{"formula": "tetragonal Pt2Si", "case": "+2% uniaxial strain parallel to [001]", "xc": "PBEsol", "in-plane ρλ product [10⁻¹⁶ Ω m²]": 16.83, "(ρλ)_c [10⁻¹⁶ Ω m²]": 6.453, "strain energy [meV atom⁻¹]": 3.437, "stress along the uniaxial loading direction (positive for tension) [GPa]": 3.591}
{"formula": "AlGa3Se6", "sg": "P1", "xc": "PBEsol", "electron effective mass [m₀]": 0.15}
{"formula": "CdGaInSrZn", "sg": "C2", "xc": "HSE06", "D(E) averaged from about 0.4 eV below to about 0.4 eV above E_F [states/eV per atom]": 0.373, "maximum phonon frequency at Γ (simulation cell) [cm-1]": 187.9, "energy relative to the composition-weighted average of SrZnInGa2 and SrZnInCd2 in their Imm2 forms [meV atom⁻¹]": 35.21}
{"formula": "As4Ir4Se3Te", "sg": "R3", "xc": "GW (G0W0@HSE06)", "computed bandgap [eV]": 1.72}
{"formula": "GaGeV4", "sg": "P4/mmm", "xc": "optB88-vdW", "computed bandgap [eV]": 0.00}
{"formula": "Cr2W", "sg": "Fmmm", "xc": "TM", "volume per atom [A^3/atom]": 12.9}
{"formula": "InN4ScY2", "sg": "Pmmm", "xc": "PET-MAD-S 1.6 (machine-learned potential)", "B_0 [GPa]": 171}
{"formula": "LiMgP", "sg": "R-3m", "xc": "r2SCAN", "electron effective mass [m₀]": 0.32}
{"formula": "C2Cl4S2", "sg": "P2_1/c", "case": "external pressure of 6 GPa", "xc": "r2SCAN+D3(BJ)", "first-shell S bond distance (max.) [Å]": 1.812, "relative volume change [%]": -21.51}
{"formula": "Na2NbO6Ta", "sg": "Imm2", "xc": "HSE06", "remark": "doubtful", "hole eff. mass (directional harmonic avg.) [m₀]": 1.551}
{"formula": "GeO4Si", "sg": "Pnc2", "xc": "PET-MAD-S 1.6 (machine-learned potential)", "volume per atom [A^3/atom]": 8.4}
{"formula": "HgMg2Te5Zn2", "sg": "R3m", "case": "external pressure of 2 GPa", "xc": "PBEsol+D3(BJ)", "volume per atom [A^3/atom]": 29.1}
{"formula": "CdLaAuGa", "sg": "F-43m", "xc": "PBEsol", "remark": "doubtful", "average Fermi velocity [10⁵ m/s]": 8.395}
{"formula": "Si2V", "sg": "Cmcm", "xc": "r2SCAN", "lowest ω_opt(Γ) (< 0 if imaginary) [cm-1]": 162.7}
{"formula": "AlHf2Rh6Sc3", "sg": "Immm", "case": "ε_biax = -3.6% in the (010) plane", "xc": "MACE-MPA-0 (machine-learned potential)", "remark": "without LO-TO splitting", "ω_max(Γ) [cm-1]": 292}
{"formula": "CuGeTi", "sg": "P-62m", "xc": "PET-MAD-S 1.6 (machine-learned potential)", "B_0 [GPa]": 132}
{"formula": "NTi", "sg": "P6_3/mmc", "case": "initialized in the NiAs-type phase", "xc": "PBEsol", "volume per atom [A^3/atom]": 9.6, "experimental value": "NTi (Fm-3m): volume = 9.49 Å³/atom (diffraction)"}
{"formula": "HfMgN2", "sg": "R-3m", "xc": "PBEsol on HSE06 bands+SOC", "isotropic average of the electron mobility at T = 300 K [cm² V⁻¹ s⁻¹]": 280.8, "mobility of electrons within the basal plane at T = 300 K [cm² V⁻¹ s⁻¹]": 288.1, "electron mobility parallel to c at 300 K [cm² V⁻¹ s⁻¹]": 266.0, "p-type carrier mobility at 300 K (orientational average) [cm² V⁻¹ s⁻¹]": 101.3, "mobility of holes parallel to the basal plane at T = 300 K [cm² V⁻¹ s⁻¹]": 125.8, "hole mobility along the c axis at 300 K [cm² V⁻¹ s⁻¹]": 52.38}
{"formula": "Hg3PbS4", "sg": "P-43m", "xc": "LDA", "B_0 [GPa]": 62}
{"formula": "Ga2Mg6N", "sg": "Fm-3m", "xc": "PET-OMat-S (machine-learned potential)", "volume per atom [A^3/atom]": 18.0}
{"formula": "GaOSc2Ti", "sg": "P4/mmm", "xc": "LDA", "remark": "doubtful: it includes the strain energy of another functional's geometry", "E_f [eV per atom]": -1.64}
{"formula": "Ru2Ir3Ag", "sg": "P4/mmm", "xc": "PBEsol", "single-crystal elastic constant C33 [GPa]": 410.9, "single-crystal elastic constant C44 [GPa]": 146.3, "Poisson's ratio (Hill)": 0.270, "aggregate compressional wave velocity V_P [km/s]": 5.403, "polycrystalline shear wave velocity [km/s]": 3.034, "Debye temperature from elastic wave velocities [K]": 414.7}
{"formula": "CdHgS4Zn2", "sg": "Cm", "case": "+0.75% uniaxial strain parallel to [010]", "xc": "HSE06", "computed smallest direct gap [eV]": 2.047}
{"formula": "Al3GaN4", "sg": "C2/m", "case": "ε_biax = -1.5% in the (001) plane, all other strains zero", "xc": "PBEsol", "computed smallest direct gap [eV]": 3.712, "experimental value": "Al0.75Ga0.25N (alloy, wurtzite, P63mc): band gap = 5.25 eV (film, 300 K, deep-UV photoluminescence)"}
{"formula": "PdTa", "sg": "P4/nmm", "case": "ε_biax = -3% in the (001) plane", "xc": "EAM (force field)", "remark": "doubtful: it relaxed to a cell whose proportions differ from the given one's by over 8%", "strain energy [meV atom⁻¹]": 7.433, "average in-plane stress (σ_xx + σ_yy)/2 (tensile > 0) [GPa]": -2.123}
{"formula": "Ni4O8SiSn", "sg": "F-43m", "case": "external pressure of 8 GPa", "xc": "PBEsol", "lowest ω_opt(Γ) (< 0 if imaginary) [cm-1]": 140.1}
{"formula": "A15 SnV3", "case": "ε_biax = +1% in the (001) plane, all other strains zero", "xc": "HSE06", "D(E) averaged from about 0.2 eV below to about 0.2 eV above E_F [states/eV per atom]": 0.808, "strain energy [meV atom⁻¹]": 4.130, "average in-plane stress (σ_xx + σ_yy)/2 (tensile > 0) [GPa]": 4.307}
{"formula": "NaSSe2Tl", "sg": "Cm", "xc": "r2SCAN", "volume per atom [A^3/atom]": 28.5}
{"formula": "MgPt3Ti2", "sg": "P4/mmm", "xc": "HSE06", "volume per atom [A^3/atom]": 15.3}
{"formula": "In3AlP3Sb", "sg": "Cm", "xc": "HSE06", "computed bandgap [eV]": 0.75}
{"formula": "Al3P2As", "sg": "I-4m2", "xc": "PBEsol", "remark": "doubtful", "electron effective mass [m₀]": 0.32}
{"formula": "Mo", "sg": "Im-3m", "xc": "PBEsol", "dimensionless electron–phonon coupling λ_el-ph": 0.427, "average distance an electron travels between collisions at 300 K [nm]": 12.75, "experimental value": "electron–phonon coupling constant = 0.41 (bcc)"}